First-principles data

Formula & Symmetry & Case & expt. & Method & Result \\
\hline
Ti2TaAlC2 & P63/mmc & - & - & r2SCAN+rVV10 & net magnetic moment μ 0.00 Bohr magnetons per atom \\
cubic KOsO3 & - & - & - & HSE & computed minimum vertical gap between the valence and conduction bands 2.20 eV \\
Y2BC2 & I4/mmm, tetragonal & - & - & GGA-PBEsol & computed band gap 0.00 eV \\
HgFe2O4 & Fd-3m & - & - & r2SCAN+U & formation enthalpy -1.29 eV atom⁻¹ \\
K2NaAs & P63/mmc & - & - & DD-r2SCANH with spin-orbit coupling & computed band gap 1.15 eV \\
MgNb2O6 & P42/mnm, tetragonal & - & MgNb2O6 (Pbcn): formation enthalpy = -2576 kJ/mol, or -2.966 eV/atom (powder, DSC heat of reaction of MgO with Nb2O5) & r²SCAN & formation enthalpy -2.96 eV atom⁻¹ \\
Bi2OSe2 & P4/nmm, tetragonal & - & - & PBEsol, with HSE06's band energies & μ(m*_DOS/m_0)^(3/2) for electrons 260 cm2/V·s; μ_e ∥ c in a uniaxial crystal 8 cm2/V·s \\
Sc3Co2In4 & P-6, hexagonal & (12-30) slab & - & r²SCAN & surface energy γ 1.31 J/m² \\
TiGeSb & P4/nmm, tetragonal & - & - & r²SCAN & mass density 7.09 g/cm3; energy above the convex hull of competing phases -3 meV/atom; D(E_F) 0.41 per eV per atom \\
Sr7In3N2 & Cmmm, orthorhombic & (100) slab & - & r²SCAN & workfunction 2.76 eV \\
VCoGe & Pnma, orthorhombic & - & - & r²SCAN & site magnetic moment (max.) 1.51 Bohr magnetons; spontaneous magnetization 0.00 T; magnitude of the spin polarization at the Fermi level 0.00 %; energy gain of the FM state over the most stable alternative spin configuration -36 meV per magnetic atom \\
MgBeSe2 & I-42d & - & - & r²SCAN & optical dielectric constant calculated with r2SCAN 4.94 \\
bcc Fe & - & (211) slab & Fe (Im-3m): mean surface energy = 1.95 J/m² & r²SCAN & surface energy γ 2.58 J/m² \\
Ta3Mo & Fm-3m & - & - & Ziman's formula (on r2SCAN's electron-phonon coupling, with PBEsol's spin-orbit correction) & temperature coefficient of the phonon-limited resistivity at 300 K (r2SCAN, with any spin-orbit correction) 0.357 % per K \\
HfZr5N6 & C2/m, monoclinic & compare: mixture & - & DFT-LDA & volume V calculated within the local density approximation (LDA) 11.51 Å³/atom; E_form calculated within the LDA -2.139 eV atom⁻¹ \\
HoRh3Ge7 & R-3c, rhombohedral & - & - & r²SCAN & hyperbolic bandwidth 0.00 eV; chroma 1; lightness in CIE L*a*b* colour space 77; color coordinate a* 0.00; CIE 1976 colour parameter b* -1; smallest principal plasma frequency ħω_p 1.77 eV \\
PbLa3O6 & C2/c, monoclinic & - & - & HSE & computed band gap 2.65 eV \\
Ti3ON & C2/m, monoclinic & spin-orbit: if heavy & - & anisotropic Eliashberg theory in r2SCAN & anisotropic Eliashberg Tc with the r2SCAN functional (incl. SOC correction, if any) 4.8 K \\
Pb3CdSe4 & Pm-3m, cubic & - & - & r2SCAN+rVV10 & net magnetic moment μ 0.00 Bohr magnetons per atom \\
Fe2IrSi & F-43m, cubic & - & - & GGA-PBEsol & mean spin polarization of the phonon-limited electrical conductivity 45 %; maximum spin polarization of the phonon-limited current over all directions 45 %; absolute value of the average spin polarisation of the phonon-limited current 45 %; intrinsic (phonon-limited) resistivity along the easy transport direction at 300 K 14.35 μΩ cm \\
pyrochlore Tl2Pt2O7 & - & - & - & r2SCAN with the gap of HSE06, with independent particles & film k at 365 nm 0.53; 365 nm refractive index (RI) of the film 4.00 \\
SrLu2O4 & Cmcm, orthorhombic & - & - & r²SCAN & net magnetic moment μ 0.00 Bohr magnetons per atom \\
YInTe3 & Ama2 & (010) surface & - & r2SCAN+rVV10 & E_vac − E_VBM 5.73 eV \\
MgZrN2 & I41/amd, tetragonal & (001) slab & - & r²SCAN & surface energy γ 1.30 J/m² \\